{"compound": "A15 GaMo3", "measured": "a = 4.943 Å (β-W type)", "method": "r2SCAN", "lattice parameter along the a axis [Å]": 4.941}
{"compound": "titanium dibromide", "space_group": "#164", "measured": "a = 3.629, c = 6.492 Å (CdI2 type)", "method": "vdW-DF-cx", "lattice parameter along the a axis [Å]": 3.557, "c-axis lattice parameter [Å]": 6.530}
{"compound": "Hg3Cs2I8", "space_group": "#8", "method": "vdW-DF2", "lattice parameter along the a axis [Å]": 7.651, "unit cell dimension b [Å]": 22.936, "c-axis lattice parameter [Å]": 7.996, "beta [deg]": 110.08}
{"compound": "Co2MnGe", "space_group": "Fm-3m", "measured": "a = 5.743 Å (L2_1 full Heusler)", "method": "HSEsol", "lattice parameter along the a axis [Å]": 5.656}
{"compound": "Ag2KSbS4", "space_group": "#121", "measured": "a = 6.886, c = 8.438 Å (diffraction)", "method": "SCAN", "lattice parameter along the a axis [Å]": 6.826, "c-axis lattice parameter [Å]": 8.644}
{"compound": "indium(III) chloride", "space_group": "#12", "measured": "a = 6.415, b = 11.09, c = 6.292 Å (229.99 K, X-ray diffraction, on the paper's own axes)", "method": "r2SCAN+rVV10", "lattice parameter along the a axis [Å]": 6.413, "unit cell dimension b [Å]": 11.092, "c-axis lattice parameter [Å]": 6.277, "beta [deg]": 109.52}
{"compound": "C15 Rh2Ho", "measured": "a = 7.426 Å (C15 Cu2Mg type)", "method": "SCAN", "lattice parameter along the a axis [Å]": 7.420}
{"compound": "Ni13Nd3B2", "space_group": "#191", "measured": "a = 5.026, c = 10.959 Å (298 K)", "method": "RPBE", "lattice parameter along the a axis [Å]": 5.087, "c-axis lattice parameter [Å]": 11.048}
{"compound": "rubidium hexafluorozirconate", "space_group": "#164", "measured": "a = 6.16, c = 4.82 Å (X-ray diffraction)", "method": "r2SCAN+D4", "lattice parameter along the a axis [Å]": 6.107, "c-axis lattice parameter [Å]": 4.748}
{"compound": "Pb3Zr5", "space_group": "#193", "measured": "a = 8.53 Å (Mn5Si3 type)", "method": "RPBE", "lattice parameter along the a axis [Å]": 8.719, "c-axis lattice parameter [Å]": 5.921}
{"compound": "C14 Mn2Hf", "space_group": "#194", "measured": "a = 5.007, c = 8.237 Å (MgZn2 type (C14))", "method": "BEEF-vdW", "lattice parameter along the a axis [Å]": 4.982, "c-axis lattice parameter [Å]": 8.115}
{"compound": "C15 Pt2Tm", "measured": "a = 7.556 Å (diffraction)", "method": "rev-vdW-DF2", "lattice parameter along the a axis [Å]": 7.597}